## tetragonal RbMn4F13 [I-4]
r2SCAN results
highest spin magnetic moment among all atomic sites: 3.760 Bohr magnetons

## B2 ruthenium monoaluminide, under 3 GPa
PET-MAD-S 1.6 (machine-learned potential) results
average volume per atom: 13.0 Å^3/atom
experiment: RuAl (Pm-3m) at ambient pressure: volume 13.39 Å³/atom (diffraction)

## orthorhombic Pb2HfTiO6 [Pmm2]
PBEsol results
enthalpy of formation: -2.47 eV/atom

## trigonal InGa3Se3S [P3m1]
r2SCAN+rVV10 results
direction-averaged hole mass m_h (harmonic mean): 0.339 m₀
G_Hill: 18.79 GPa
isotropic Young's modulus in the Voigt–Reuss–Hill (VRH) scheme: 46.99 GPa
elastic stiffness constant C11: 96.58 GPa
elastic stiffness constant C12: 27.96 GPa

## orthorhombic PdNiSi2 [Pmn2_1], uniaxial [001] strain of +1%
PET-OMat-S (machine-learned potential) results
average volume per atom: 13.7 Å^3/atom

## tetragonal Pb2ZrSnO6 [P4/mmm]
PBEsol results
enthalpy of formation: -1.98 eV/atom

## 2H-barium manganese trioxide [P6_3/mmc]
PET-OMat-S (machine-learned potential) results
remark: not the ground state
average volume per atom: 14.4 Å^3/atom
experiment: volume 13.54 Å³/atom (diffraction)

## TiO2 [P42/nmc], on the lattice of ZrO2
PBEsol results
computed E_g: 1.69 eV
experiment: unstrained TiO2 (phase not stated): band gap 3.0 eV (298 K)

## tetragonal Ba2ZrTiO6 [P4/mmm], -0.5% equibiaxial strain in (100)
rigid-ion Morse (force field) results
remark: without LO-TO splitting
ω_max(Γ): 906 cm⁻¹

## Sb4Se3Te3, isolated sheet
PET-OMAD-S (machine-learned potential) results
enthalpy of formation: -0.18 eV/atom

## cubic ruthenium monosilicide [F-43m]
r2SCAN results
enthalpy of formation: 0.27 eV/atom
experiment: RuSi (phase not stated): formation enthalpy -84.5 kJ/mol (298 K)

## rhombohedral Zr3Si3N8 [R3]
PET-OMAD-S (machine-learned potential) results
lowest ω_opt(Γ) (< 0 if imaginary): 114.6 cm⁻¹

## orthorhombic TaNbN2 [Imm2], uniaxial [001] strain of +2%
SCAN results
computed E_g: 0.00 eV

## monoclinic PdPt3Ni4Si8 [Pm], under 20 GPa
PBEsol results
longest Si bond length in the first coordination shell: 2.733 Å
relative change in volume ΔV/V_0: -8.392 %

## rhombohedral Bi2FeAlO6 [R3], -0.75% equibiaxial strain in (0001)
PBE results
remark: doubtful
electron effective mass: 4.13 m₀

## Ba3Re2NiO9 [P63/mmc]
PBE+U results
a-axis length: 5.856 Å
unit-cell edge length c: 14.05 Å